When SnSi2O6 (C2/c, No. 15) (+1% biaxial strain parallel to (100)) is calculated with PBEsol, the longest O bond length in the first coordination shell is 1.682 Å and the out-of-plane strain ε_⊥ for the (100) orientation is -0.659 %.

Experiment gives ZrO2 (monoclinic, P21/c) at ambient pressure a smallest direct gap of 5.3 eV (electron energy loss spectroscopy). We ran HSE06@PBE on monoclinic zirconium dioxide (P21/c, No. 14) (under 4 GPa) and found that its calculated minimum direct band gap is 5.784 eV.

Experiment gives FeTe2 (Pnnm) a volume of 21.44 Å³/atom (diffraction). When iron ditelluride (P-3m1, No. 164) is calculated with rev-vdW-DF2 (remark: not the ground state), the volume is 23 Å^3/atom.

When Na6CTe (Pmmm, No. 47) is calculated with PBEsol, the volume is 31 Å^3/atom.

We ran PBE on Mg3ZnS2Se2 (I4/mmm) (+0.75% uniaxial strain along [100]) and found that its volume is 19 Å^3/atom.

We ran HSE06@PBE on ordered W0.75Mo0.25Se2 (P-6m2, No. 187) and found that its calculated minimum direct band gap is 1.934 eV.

We ran HSE06 on Ge2HfN4 (R3m) and found that its calculated minimum direct band gap is 2.197 eV.

When HfSn3O6 (P4/mmm, No. 123) (under 6 GPa) is calculated with optB88-vdW, the volume is 14 Å^3/atom.

When ordered AlSe0.5S0.5 (P-6m2, No. 187) is calculated with PBE+D3, the electron effective mass m* is 0.51 m0.

We ran PET-OMat-S (machine-learned potential) on Hf3W3Al2C4 (P-3m1, No. 164) (remark: without LO-TO splitting) and found that its highest-frequency Γ mode without LO–TO splitting is 660 cm^-1.

When Bi3SbSeTe5 (Cm) is calculated with SCAN (remark: doubtful: it includes the strain energy of another functional's geometry), the enthalpy of formation is -0.2 eV per atom.

We ran rev-vdW-DF2 on chalcopyrite CdGeAs2 (I-42d) (+1.5% biaxial strain in the (001) plane) and found that its ΔE vs. the undeformed cell is 2.367 meV per atom and its average in-plane stress (tensile positive) is 0.985 GPa.

When zinc-blende vanadium mononitride is calculated with PBEsol (remark: not the ground state), the magnetization M is 0.1 μB/atom.

In the lab, Ta (Im-3m) shows a C44 of 82.5 GPa (single crystal, 293 K, adiabatic), a Poisson's ratio of 0.342 (fiber), a longitudinal speed of sound of 4.158 km/s (cubic, 0 K), a transverse speed of sound of 2.07 km/s (ultrasonic) and a Debye temperature of 228 K (resistivity). We ran PBE on α-tantalum metal and found that its elastic constant C44 is 79.22 GPa, its ν (Hill average) is 0.346, its longitudinal sound speed in the polycrystalline material is 4.240 km/s, its shear sound speed (polycrystalline) is 2.056 km/s and its elastic Debye temperature θ_D is 261.3 K.

When HfNiGe2 (Pmn21, No. 31) (uniaxial strain ε = -1.2% along [001]) is calculated with SevenNet-0 (machine-learned potential), the ΔE vs. the undeformed cell is 0.610 meV per atom and the axial stress under uniaxial loading (tensile positive) is -1.021 GPa.

We ran vdW-DF-C09 on CaCuAlSb2 (P3m1) (-0.75% biaxial strain in the (0001) plane) and found that its calculated band-gap energy is 0.0 eV.